According to GGA-PBEsol, NiCuAl (space group Cmcm, no. 63) (biaxial ε_∥ = -1.2%, (010) plane) has a lowest q = 0 optical phonon frequency ν_opt (minus sign if imaginary) of 93.77 cm^-1.
According to AM05, MgAl₂GeO₆ (space group R3, no. 146) (same cell size and shape as MgAl₂SnO₆) has an average high-frequency dielectric constant of 3.558, a mean long-wavelength refractive index of 1.886 and an extraordinary minus ordinary refractive index of -0.035.
At the SevenNet-0 (machine-learned potential) level, CdAl2O4 (space group Pnma) (remark: without LO-TO splitting) shows an ω_max(Γ) of 716 cm^-1.
According to M06-SX, Rb₂HgGeSe₄ (space group I4̄2m, no. 121) (biaxial ε_∥ = -1.5%, (100) plane) has a theoretical energy gap of 2.74 eV.
At the r2SCAN+rVV10 level, K₄CuP₂S₈ (space group P1̄, no. 2) shows a ΔH_f of -1.01 eV per atom.
According to PET-OMat-S (machine-learned potential), CuPt-ordered GaAlAs2 (space group R3m) has a cell volume per atom of 23.7 Å3/atom.
Experimentally, CoSbS (Pbca) has a band gap of 0.62 eV (single crystal, 10 K, absorption edge in optical conductivity). At the SCAN0 level, cobalt antimony sulfide (CoSbS) (space group Pca2₁, no. 29) shows a theoretical energy gap of 2.24 eV.
At the GFN1-xTB (tight binding) level, SiGe (space group P6̄m2, no. 187) (strained +3.6% in shear between [0001] and [112̄0]) (remark: doubtful: the gap is so narrow that the bands may be crossed or inverted) shows a theoretical direct band gap of 0.966 eV.
According to PET-OMAD-S (machine-learned potential), Ga₃AlN₂P₂ (space group Cm, no. 8) has a cell volume per atom of 15.1 Å3/atom.
According to GGA-PBEsol, SnHg₂TeSSe (space group P2₁, no. 4) has a lowest q = 0 optical phonon frequency ν_opt (minus sign if imaginary) of 22.66 cm^-1, an average high-frequency dielectric constant of 10.93 and a mean long-wavelength refractive index of 3.306.
In experiments on Sc3In (P63/mmc), the volume is 23.13 Å³/atom (diffraction). At the r2SCAN+rVV10 level, hexagonal Sc₃In (space group P6₃/mmc, no. 194) shows a cell volume per atom of 23.0 Å3/atom.
At the LDA level, NaBC (space group P6̄m2, no. 187) shows a cell volume per atom of 9.2 Å3/atom.
At the MACE-MPA-0 (machine-learned potential) level, MoMnAl (space group I4mm, no. 107) (remark: without LO-TO splitting) shows an ω_max(Γ) of 317 cm^-1.
At the rVV10 level, NOClF₄ (space group I4cm, no. 108) shows a theoretical energy gap of 1.94 eV.
At the GGA-PBEsol level, HfScCu (space group I4mm, no. 107) shows a ΔH_f of -0.10 eV per atom.
According to r²SCAN, Cd₆SeTe₅ (space group Pmm2, no. 25) has a ρ_calc of 5.645 g/cm³, a mean NN distance of 2.780 Å, a lattice constant a of 4.591 Å, a unit-cell parameter b of 13.78 Å, a c of 6.470 Å and a ⟨d_NN⟩ (Cd site, 4-fold coordination) of 2.810 Å.
At the HSE06 level, Ga4NP2Sb (space group R3m) shows a theoretical energy gap of 0.00 eV.
At the PBEsol+D3(BJ)-ATM level, BaSr2CaTe4 (space group Cmmm) shows a ΔH_f of -1.75 eV per atom.
According to PET-OMAD-S (machine-learned potential), Zn₂LaSi₂ (space group P4/mmm, no. 123) has a G_H of 38.05 GPa, a Hill-averaged Young's modulus of 99.01 GPa, a C11 of 131.2 GPa, a C12 of 63.66 GPa, a C13 of 52.49 GPa and a C33 of 146.8 GPa.
At the MACE-MPA-0 (machine-learned potential) level, MgAgPdZn (space group F4̄3m, no. 216) shows a cell volume per atom of 16.1 Å3/atom.
At the GGA-PBEsol level, LaYRhGe (space group Amm2, no. 38) shows a lattice constant a of 4.325 Å, a unit-cell parameter b of 4.312 Å and a ρ_calc of 7.276 g/cm³.
At the GGA-PBEsol level, Pd₄Ni (space group Fmmm, no. 69) shows a net magnetic moment μ of 0.40 μ_B/atom.
At the HSE06 level, Sr₄ZnIn (space group P4/mmm, no. 123) (-2.4% uniaxial strain parallel to [001]) (remark: without LO-TO splitting) shows an ω_max(Γ) of 115 cm^-1.
According to AM05, V₄WRu (space group Cmmm, no. 65) has a N(E) within ~0.2 eV of E_F of 0.504 states/eV per atom.